{"formula": "rock-salt LiCl", "sg": "Fm-3m", "case": "-2% biaxial strain in the (110) plane", "xc": "GGA-PBEsol", "ρ [g/cm3]": 2.235, "mean nearest-neighbour distance [Å]": 2.480, "shortest Li–neighbor distance in the first coordination shell [Å]": 2.480, "largest Li–ligand distance in the first coordination shell [Å]": 2.521, "out-of-plane strain normal to (110) [%]": 1.213, "experiment": "unstrained LiCl (NaCl structure, Fm-3m): density 2.0753 g/cm³ (295 K)"}
{"formula": "ScNiP", "sg": "F-43m", "xc": "GGA-PBEsol", "ρ [g/cm3]": 5.056, "mean nearest-neighbour distance [Å]": 2.430, "a-axis lattice constant [Å]": 5.613, "avg. NN distance at the P site (4 neighbors) [Å]": 2.430}
{"formula": "In2Ga2N3Sb", "sg": "Amm2", "xc": "GGA-PBE", "ρ [g/cm3]": 5.839, "mean nearest-neighbour distance [Å]": 2.106, "a-axis lattice constant [Å]": 3.485, "lattice parameter b [Å]": 7.852, "unit-cell parameter c [Å]": 11.07, "avg. NN distance at the N site (4 neighbors) [Å]": 2.218}
{"formula": "TaV2ReS8", "sg": "P2/m", "xc": "r²SCAN+D3(BJ)", "ρ [g/cm3]": 5.580, "mean nearest-neighbour distance [Å]": 2.367, "a-axis lattice constant [Å]": 5.599, "lattice parameter b [Å]": 3.230, "unit-cell parameter c [Å]": 12.09, "lattice angle β of the conventional cell [deg]": 98.97}
{"formula": "Ag2Ta4O11", "sg": "R-3c", "xc": "r2SCAN meta-GGA", "ρ [g/cm3]": 8.955, "mean nearest-neighbour distance [Å]": 2.052, "a-axis lattice constant [Å]": 6.223, "unit-cell parameter c [Å]": 37.01, "avg. NN distance at the Ag site (7 neighbors) [Å]": 2.649, "experiment": "a = 6.21, c = 36.871 Å"}
{"formula": "ZrPd4Te5Se5", "sg": "P3m1", "xc": "r²SCAN+rVV10", "ρ [g/cm3]": 7.330, "mean nearest-neighbour distance [Å]": 2.656, "a-axis lattice constant [Å]": 3.887, "unit-cell parameter c [Å]": 26.83, "avg. NN distance at the Zr site (6 neighbors) [Å]": 2.890}
{"formula": "ScAlB4", "sg": "Pmmm", "xc": "GGA-PBE", "ρ [g/cm3]": 3.453, "mean nearest-neighbour distance [Å]": 1.980, "a-axis lattice constant [Å]": 3.097, "lattice parameter b [Å]": 3.395, "unit-cell parameter c [Å]": 5.268, "avg. NN distance at the Sc site (12 neighbors) [Å]": 2.464}
{"formula": "PdAu2Ag2Sb", "sg": "P-4m2", "xc": "DFT-LDA", "ρ [g/cm3]": 11.64, "mean nearest-neighbour distance [Å]": 2.699, "a-axis lattice constant [Å]": 4.117, "unit-cell parameter c [Å]": 7.051, "avg. NN distance at the Ag site (4 neighbors) [Å]": 2.710}
{"formula": "SrScCuS3", "sg": "Cmcm", "xc": "GGA-PBE", "ρ [g/cm3]": 3.982, "mean nearest-neighbour distance [Å]": 2.475, "a-axis lattice constant [Å]": 3.842, "lattice parameter b [Å]": 12.97, "unit-cell parameter c [Å]": 9.786, "avg. NN distance at the Sc site (6 neighbors) [Å]": 2.633, "experiment": "a = 3.834, b = 12.863, c = 9.727 Å (powder X-ray diffraction, on the paper's own axes)"}
{"formula": "Cd3S2Se", "sg": "R3", "xc": "r2SCAN meta-GGA", "ρ [g/cm3]": 5.002, "mean nearest-neighbour distance [Å]": 2.565, "a-axis lattice constant [Å]": 7.317, "unit-cell parameter c [Å]": 20.64, "avg. NN distance at the Cd site (4 neighbors) [Å]": 2.586}
{"formula": "CuAuTe", "sg": "Cmcm", "xc": "GGA-PBEsol", "ρ [g/cm3]": 9.904, "mean nearest-neighbour distance [Å]": 2.563, "a-axis lattice constant [Å]": 4.350, "lattice parameter b [Å]": 8.853, "unit-cell parameter c [Å]": 6.758, "avg. NN distance at the Cu site (6 neighbors) [Å]": 2.664}
{"formula": "Sr2ZnMoO6", "sg": "Fm-3m", "case": "-2% uniaxial strain along [001]", "xc": "DFT-LDA", "ρ [g/cm3]": 6.100, "mean nearest-neighbour distance [Å]": 2.059, "shortest O–neighbor distance in the first coordination shell [Å]": 1.866, "largest O–ligand distance in the first coordination shell [Å]": 2.036, "mean strain normal to the load axis [%]": 0.687}
{"formula": "HfWN2", "sg": "P4/mmm", "xc": "GGA-PBE", "ρ [g/cm3]": 14.80, "mean nearest-neighbour distance [Å]": 2.219, "a-axis lattice constant [Å]": 3.138, "unit-cell parameter c [Å]": 4.447, "avg. NN distance at the W site (6 neighbors) [Å]": 2.220}
{"formula": "BaCrSb2", "sg": "I4/mmm", "xc": "GGA-PBE", "remark": "not the ground state", "ρ [g/cm3]": 5.756, "mean nearest-neighbour distance [Å]": 3.079, "a-axis lattice constant [Å]": 4.547, "unit-cell parameter c [Å]": 24.16, "avg. NN distance at the Cr site (4 neighbors) [Å]": 2.762}
{"formula": "Pb2SnHfS6", "sg": "Amm2", "xc": "GGA-PBEsol", "ρ [g/cm3]": 6.016, "mean nearest-neighbour distance [Å]": 2.498, "a-axis lattice constant [Å]": 9.997, "lattice parameter b [Å]": 7.038, "unit-cell parameter c [Å]": 7.093, "avg. NN distance at the Hf site (4 neighbors) [Å]": 2.459}
{"formula": "FeMn", "sg": "P4/mmm", "xc": "GGA-PBEsol", "remark": "doubtful", "ρ [g/cm3]": 9.126, "mean nearest-neighbour distance [Å]": 2.421, "a-axis lattice constant [Å]": 2.421, "unit-cell parameter c [Å]": 3.438, "avg. NN distance at the Mn site (12 neighbors) [Å]": 2.425}